hybrid DFT (HSE06) gives PdSb2 in Pnnm (+2.4% strain along [010], no Poisson relaxation) (remark: without LO-TO splitting) a highest optical phonon frequency at Γ of 194 cm-1.
DFT (r2SCAN) predicts that Hg4MgSe4Te in Imm2 has a heat of formation of -0.4 eV/atom.
In experiments on P2Pt (Pa-3), the volume is 15.40 Å³/atom (diffraction). DFT-PBEsol gives pyrite P2Pt a cell volume per atom of 15 Å3/atom.
DFT (LDA) gives B2GaP3 in P3m1 (+1.6% isotropic strain within the (0001) plane) a cell volume per atom of 14 Å3/atom.
PET-OMAD-S (machine-learned potential) gives AlGa4Sb5 in I-4 a minimum optical phonon frequency ω_min at the Γ point (imaginary modes negative) of 63.99 cm-1, an orientation-averaged phonon thermal conductivity at room temperature of 26.24 W/(m K), an in-plane (⊥ c) lattice thermal conductivity at room temperature of 26.57 W/(m K), a κ_L along the c axis at room temperature of 25.59 W/(m K) and an average κ_L at room temperature (isotopically pure) of 26.74 W/(m K).
hybrid DFT (HSE06) predicts that Ir2NiPt in I-4m2 ((001) biaxial strain, ε_∥ = +1.5%, ε_⊥ = 0) (remark: without LO-TO splitting) has a highest optical phonon frequency at Γ of 224 cm-1.
r2SCAN+D3(BJ) gives BiBr4S4Sb3 in P1 a CBM effective mass of 0.32 m0.
rSCAN predicts that C3GeSi6Sn2 in Fmm2 (remark: doubtful: it includes the strain energy of another functional's geometry) has a Si2CSn–Si2CGe mixing energy (Fmm2 endmembers as reference) of 1.422 meV atom⁻¹.
hybrid DFT (HSE06) predicts that Ge2Sn in P-3m1 (+0.5% isotropic strain within the (0001) plane) has a cell volume per atom of 27 Å3/atom.
Tersoff (force field) gives zinc-blende SiGe in F-43m (+2.4% biaxial strain in the (110) plane, other dimensions held) a minimum optical phonon frequency ω_min at the Γ point (imaginary modes negative) of 414.1 cm-1.
DFT (r2SCAN) gives CdCu2SnTe4 in I-42m (-1.6% [001] uniaxial strain) a ⟨ε_⊥⟩ of 0.623 %.
rMS-RPBEl gives In2GaAlSb3P in Cm a heat of formation of -0.1 eV/atom.
r2SCAN+SOC gives C3NbSiW in P3m1 ((10-10) biaxial strain, ε_∥ = +1.6%, ε_⊥ = 0) an electronic density of states near the Fermi level (within about 0.2 eV) of 0.413 states/eV per atom, a strain-induced change in total energy of 10.56 meV atom⁻¹ and an average in-plane stress (tensile positive) of 8.255 GPa.
PET-MAD-S 1.6 (machine-learned potential) predicts that C5HfSi2Ta2 in P3m1 has a C44 of 56.75 GPa, a VRH Poisson's ratio of 0.306, a speed of sound (longitudinal, polycrystalline) of 6.139 km s⁻¹, a speed of sound (shear waves, polycrystal) of 3.248 km s⁻¹ and an elastic Debye temperature θ_D of 460.6 K.
hybrid DFT (HSE06) predicts that BiIK2O6 in Fm-3m (remark: doubtful: two programs disagree under PBEsol) has a computed VBM–CBM gap of 2.4 eV.
DFT-PBEsol gives O4SbSc in Cmmm (-1% isotropic strain within the (010) plane) a computed VBM–CBM gap of 1.8 eV.
SOGGA gives beta-SiZr (remark: without LO-TO splitting) a highest optical phonon frequency at Γ of 417 cm-1.
PET-OMat-S (machine-learned potential) gives AgSn3 in P4/mmm a Voigt–Reuss–Hill shear modulus of 11.95 GPa, an isotropic Young's modulus in the Voigt–Reuss–Hill (VRH) scheme of 33.38 GPa, a C11 of 81.81 GPa, a C12 of 27.87 GPa, a C13 of 48.53 GPa and a C33 of 74.71 GPa.
rVV10 gives PdTeSe in P21/c (-0.8% uniaxial strain along [010]) a computed VBM–CBM gap of 0.0 eV.
r2SCAN+D3(BJ) gives CdZn3SeTe3 in R3m (at 2 GPa) (remark: without LO-TO splitting) a highest optical phonon frequency at Γ of 233 cm-1.
DFT (r2SCAN) gives InSc2Zn in Cmcm (remark: doubtful: the cells may differ in a second way, such as a distortion that only some of them made, so their differences needn't come from the stated change) an electron-phonon resistivity at 300 K of 28 μΩ cm.
PET-OMat-S (machine-learned potential) gives BaC2Co2 in I4/mmm a cell volume per atom of 14 Å3/atom.
DFT-PBEsol predicts that MgGeN2 in R3m has a C33 of 299.6 GPa, a C44 of 51.70 GPa, a VRH Poisson's ratio of 0.284, a speed of sound (longitudinal, polycrystalline) of 7.299 km s⁻¹, a speed of sound (shear waves, polycrystal) of 4.007 km s⁻¹ and an elastic Debye temperature θ_D of 581.3 K.
DFT (r2SCAN) gives Ba2CaO6W in I4/m a Voigt–Reuss–Hill shear modulus of 54.30 GPa, an isotropic Young's modulus in the Voigt–Reuss–Hill (VRH) scheme of 142.2 GPa, a C11 of 205.0 GPa, a C12 of 84.67 GPa and a C13 of 75.00 GPa.